Simulation summary

| Compound | Symmetry | System | Theory | Remark | Cell volume per atom [Å³/atom] | observed |
|---|---|---|---|---|---|---|
| NbO2 | I41/amd | -3% biaxial strain in the (001) plane | PBE | - | 11.5 | unstrained NbO2 (I41/a): volume = 11.72 Å³/atom (diffraction) |
| MgZnSSe | P3m1 | -0.8% uniaxial strain along [0001] | PBEsol | - | 22.4 | - |
| manganese copper cobalt germanide Mn$_{2}$CuCoGe$_{2}$ | P$\bar{6}$m2, #187 | [1$\bar{1}$00] axis strained uniaxially by +0.8% | PBE | - | 12.9 | - |
| InLi7O4 | Pmmm | - | PBE | - | 11.6 | - |
| orthorhombic WGeSi | Cmcm | +0.8% uniaxial strain parallel to [100] | PET-OMAD-S (machine-learned potential) | - | 14.2 | - |
| trigonal ordered Cd$_{0.5}$Hg$_{0.5}$Se | P3m1 | - | MACE-MPA-0+D3(BJ) (machine-learned potential) | - | 29.3 | - |
| tetragonal FeLaO$_{2}$S | P4/mmm | - | PET-OMat-S (machine-learned potential) | - | 15.3 | - |
| monoclinic Ge$_{2}$Sb$_{2}$Se$_{5}$ | Cm | (010) in-plane biaxial strain of +1.6% | PBEsol | - | 25.9 | - |
| monoclinic Cd$_{2}$SiMoO$_{7}$ | Cm | - | MACE-MPA-0 (machine-learned potential) | - | 14.4 | - |
| LaNiBN | P4/nmm | +1.6% biaxial strain in the (110) plane | r2SCAN | - | 13.3 | unstrained LaNiBN (P4/nmm): volume = 13.29 Å³/atom (diffraction) |
| cubic ordered Cs$_{0.25}$K$_{0.75}$Cl | Pm$\bar{3}$m | (001) in-plane biaxial strain of +0.8% | CHGNet 0.3.0 (machine-learned potential) | - | 35.8 | - |
| monoclinic zirconium chloride | P2/c | (001) in-plane biaxial strain of -1.2% | PBE+D3(BJ) | - | 27.1 | unstrained ZrCl4 (P2/c): volume = 27.82 Å³/atom (diffraction) |
| hexagonal Zn$_{5}$Ca | P6/mmm | - | MACE-MPA-0 (machine-learned potential) | - | 17.7 | - |
| monoclinic Mo$_{2}$FeAgO$_{8}$ | P2/c | - | PBE+U | - | 12.3 | - |
| tetragonal Ti$_{4}$O$_{5}$ | I4/m | under 6 GPa | GFN1-xTB (tight binding) | - | 9.6 | - |
| Cd4HgS5 | Imm2 | - | PBEsol | - | 24.8 | - |
| monoclinic SnZn$_{3}$Pd$_{3}$Ge | Pm | (001) in-plane biaxial strain of +2.4% | PBEsol | - | 15.5 | - |
| trigonal HgCdSSe | P3m1 | -0.8% uniaxial strain parallel to [0001] | Stillinger-Weber (force field) | - | 26.3 | - |
| orthorhombic cobaltous chromate | Cmcm | (010) in-plane biaxial strain of +2.4% | PBE | doubtful | 11.6 | unstrained CoCrO4 (Cmcm): volume = 11.92 Å³/atom (diffraction) |
| CsCl-type WTa | - | - | LDA | - | 16.2 | - |
| monoclinic SnZrS$_{4}$ | P2/m | - | LDA | - | 21.2 | - |
| Cd2BiAsS6 | P-31c | - | PET-MAD-S 1.6 (machine-learned potential) | - | 25.2 | - |
| tausonite (strontium titanium trioxide) | - | (001) in-plane biaxial strain of +2% | PET-OMat-S (machine-learned potential) | - | 12.6 | unstrained SrTiO3 (Pm-3m): volume = 11.91 Å³/atom (diffraction) |
| cubic ordered CdTe$_{0.75}$Se$_{0.25}$ | P$\bar{4}$3m | - | PET-OMat-S+D3(BJ) (machine-learned potential) | - | 33.2 | - |
| rhombohedral InSc$_{6}$N$_{7}$ | R$\bar{3}$m | +2.25% uniaxial strain parallel to [11$\bar{2}$0] | PET-OMat-S (machine-learned potential) | - | 11.9 | - |
| La3Si2 | P4/mbm | at 3 GPa | RPBE | - | 27.4 | - |
| tetragonal Ni$_{3}$PdFe$_{3}$Mn | P4mm | -1% uniaxial strain parallel to [110] | PET-OMat-S (machine-learned potential) | - | 12.1 | - |
| monoclinic Sn$_{2}$OF$_{2}$ | C2/m | -2.25% uniaxial strain parallel to [001] | rev-vdW-DF2 | - | 18.6 | unstrained Sn2OF2 (C2/m): volume = 18.87 Å³/atom (diffraction) |
| tetragonal SnInCu$_{2}$Au$_{2}$ | I4mm | - | PBEsol | - | 17.6 | - |
| trigonal Al$_{2}$GaAs$_{3}$ | P3m1 | - | PBE+D3 | - | 23.3 | - |
| monoclinic ordered InP$_{0.6}$As$_{0.4}$ | Cm | -1% uniaxial strain parallel to [001] | r2SCAN | - | 26.7 | - |
| β-lithium metagallate | - | - | r2SCAN | - | 10.7 | volume = 10.75 Å³/atom (diffraction) |